Computed values

Within r²SCAN+rVV10, LuZnPS (P63mc, No. 186) is found to have an E_f of -1.4 eV per atom.

Within r²SCAN+rVV10, RaPtF6 (R-3m, No. 166) is found to have an E_f of -2.7 eV per atom.

Within r²SCAN+U, NaFeO2 (C2) is found to have an E_f of -1.8 eV per atom. Experimentally, NaFeO2 (orthorhombic, Pna21) has a formation enthalpy of -698.3 kJ/mol (298 K).

AgCuHgCl4 (I-4) was studied in hybrid DFT (HSE06), where its E_f equals -0.7 eV per atom.

Within r²SCAN+rVV10, Fr2GeRnF6 (I4/mmm, No. 139) is found to have an E_f of -2.7 eV per atom.

K4Li2Y3H10 (I4mm) was studied in DFT (PBE), where its E_f equals -0.4 eV per atom.

Within r²SCAN+U, SrYMnFeO6 (P-1, No. 2) is found to have an E_f of -2.7 eV per atom.

Within DFT (r2SCAN), Cs2KLaCl6 (Fm-3m, No. 225) is found to have an E_f of -2.5 eV per atom.

SrEuNb2O6 (Imm2, No. 44) was studied in DFT (r2SCAN), where its E_f equals -3.1 eV per atom.

ordered Cs0.625Na0.375Br (Pmmm, No. 47) was studied in r²SCAN+rVV10, where its E_f equals -1.9 eV per atom.

CsI (Fm-3m, No. 225) was studied in DFT (r2SCAN), where its E_f equals -1.8 eV per atom. In experiments on CsI (Pm-3m), the formation enthalpy is -346.6 kJ/mol (298 K).

Within HSEsol, Ba2CaMg3P4 (P-4m2, No. 115) is found to have an E_f of -1.0 eV per atom.

MgPoF6 (R-3, No. 148) was studied in DFT (r2SCAN), where its E_f equals -2.9 eV per atom.

KAlH4 (I41/amd, No. 141) was studied in hybrid DFT (HSE06), where its E_f equals -0.2 eV per atom. As measured, KAlH4 (Pnma) has a formation enthalpy of -183.7 kJ/mol (single crystal, 298 K).

Within DFT (r2SCAN), La3Y5Mg5Zn2 (I4mm, No. 107) is found to have an E_f of -0.2 eV per atom.

Within DFT (r2SCAN), Zr2TaAlB8 (P6/mmm) is found to have an E_f of -0.7 eV per atom.

La2Cu9Cd8 (R-3m, No. 166) was studied in DFT (r2SCAN), where its E_f equals -0.1 eV per atom.

Within DFT (r2SCAN), BaTeS3 (Pnma, No. 62) is found to have an E_f of -1.1 eV per atom.

Within r²SCAN+U, Tl3CoCl5 (I4/mcm, No. 140) is found to have an E_f of -1.2 eV per atom.

U2AsN2 (I4/mmm, No. 139) was studied in DFT (r2SCAN), where its E_f equals -1.6 eV per atom.

Within DFT (PBE), HoHfTa3C5 (R3m, No. 160) is found to have an E_f of -0.7 eV per atom.

LiHg3 (P63/mmc, No. 194) was studied in DFT (r2SCAN), where its E_f equals -0.2 eV per atom. Measurements on it find a formation enthalpy of -112.1 kJ/mol, or -0.2905 eV/atom (291 K, thermochemical data quoted from Bichowsky and Rossini).

ordered NaMg0.5Zn0.5N (P-4m2, No. 115) was studied in DFT (r2SCAN), where its E_f equals -0.3 eV per atom.

Within DFT (r2SCAN), LiYPt2P2 (P-3m1, No. 164) is found to have an E_f of -1.1 eV per atom.

Within r²SCAN+U, VClF (Pmma, No. 51) is found to have an E_f of -2.1 eV per atom.

U2Au2Bi (I4/mmm, No. 139) was studied in DFT (PBE), where its E_f equals 0.0 eV per atom.

NaAgF2 (Fd-3m, No. 227) was studied in DFT (r2SCAN), where its E_f equals -2.0 eV per atom.

Within DFT (r2SCAN), Pa2USn (I4/mcm, No. 140) is found to have an E_f of -0.2 eV per atom.

Within r²SCAN+rVV10, Tl2Se (I422) is found to have an E_f of -0.4 eV per atom. As measured, Tl2Se (phase not stated) has a formation enthalpy of -94.1 kJ/mol (298.15 K).

Within hybrid DFT (HSE06), LiMnPd2O4 (Cccm, No. 66) is found to have an E_f of -1.3 eV per atom.

Within r²SCAN+U, CeCdF6 (P21/m) is found to have an E_f of -3.4 eV per atom.

Within DFT (r2SCAN), Au2InBi2 (P63mc, No. 186) (treated as non-magnetic) is found to have an E_f of -0.1 eV per atom.